Task: estimate the r2SCAN meta-GGA result for RbBiSbF<sub>7</sub> (space group Pmn2<sub>1</sub>).
Answer: electronic permittivity 2.61, lowest optical vibration at Γ -29 cm⁻¹ and highest vibration at Γ, with the longitudinal shift 582 cm⁻¹

Task: estimate the HSE06, of the electrons alone, at long wavelengths result for Rb<sub>2</sub>KSc(BO<sub>3</sub>)<sub>2</sub> (space group P-3m1).
Answer: birefringence 0.118 and refractive index 1.677

Q: What does r2SCAN+D4 give for CdAs2 (space group Pna21)?
A: The magnetic moment is 0.0 μB per atom.

Q: What does HSE06 hybrid DFT give for NaNdO<sub>2</sub> (space group I4<sub>1</sub>/amd) (remark: 4f levels left out)?
A: The calculated least direct gap is 5.05 eV.

Task: estimate the r2SCAN meta-GGA result for Zr<sub>6</sub>RuSb<sub>2</sub> (space group P-6).
Answer: density 7.45 g/cm³, energy above competing phases 112 meV/atom, cohesive energy 5.61 eV/atom and states at Fermi level 0.79 per eV per atom

Task: estimate the PET-MAD, harmonic, on a structure that the potential relaxed and DFT didn't result for Rh<sub>3</sub>Ge (space group Pm-3m).
Answer: lowest optical phonon at Γ (negative if imaginary) by a learned potential 116 cm⁻¹, highest phonon at Γ without the LO shift by a learned potential 242 cm⁻¹, lowest phonon among the waves that double the cell (negative if imaginary) by a learned potential -103 cm⁻¹, most imaginary phonon (negative, or 0 if there is none) by a learned potential -103 cm⁻¹ and top of the phonon spectrum by a learned potential 296 cm⁻¹

Task: estimate the HSE06 hybrid DFT result for PbLuCuS<sub>3</sub> (space group Cmcm).
Answer: formation energy -1.2 eV per atom

Task: estimate the r2SCAN meta-GGA result for AgCu<sub>2</sub>AsTe<sub>4</sub> (space group I-42m).
Answer: magnetic moment 0.0 μB per atom

Task: estimate the r2SCAN+rVV10 result for K<sub>2</sub>SrAu<sub>3</sub>Sb<sub>3</sub> (space group P6<sub>3</sub>/mcm).
Answer: density 6.99 g/cm³, energy above competing phases 39 meV/atom, cohesive energy 3.22 eV/atom and states at Fermi level 0.64 per eV per atom

Task: estimate the r2SCAN, of the electrons alone, at long wavelengths result for NbON (space group I4<sub>1</sub>md).
Answer: refractive index 2.825 and birefringence 0.104

Q: What does r2SCAN meta-GGA give for RbTaO<sub>2</sub>(OH)<sub>2</sub> (space group Pmn2<sub>1</sub>)?
A: The formation energy is -2.2 eV per atom.

Experimentally, NiSi3P4 (I-42m) has a thermal conductivity of 10 W/(m K) (polycrystal, 300 K, PPMS thermal transport option).
Task: estimate the Boltzmann equation in r2SCAN result for NiSi<sub>3</sub>P<sub>4</sub> (space group P-43m) (temperature: 300).
Answer: mean lattice thermal conductivity in r2SCAN at 300 K 49.1 W/(m K)

Task: estimate the r2SCAN+rVV10 result for ZnSnN<sub>2</sub> (space group Pmc2<sub>1</sub>).
Answer: volume 13 Å³ per atom

Experimentally, ThCr2B6 (Immm) has a volume of 9.67 Å³/atom (diffraction).
Task: estimate the r2SCAN meta-GGA result for ThCr<sub>2</sub>B<sub>6</sub> (space group Immm).
Answer: volume 9 Å³ per atom

Q: What does r2SCAN meta-GGA give for KTlCu<sub>2</sub>O<sub>2</sub> (space group Imm2)?
A: The volume is 19 Å³ per atom.

Q: What does r2SCAN meta-GGA give for BaS<sub>2</sub> (space group I4/mcm)?
A: The calculated least direct gap is 2.11 eV.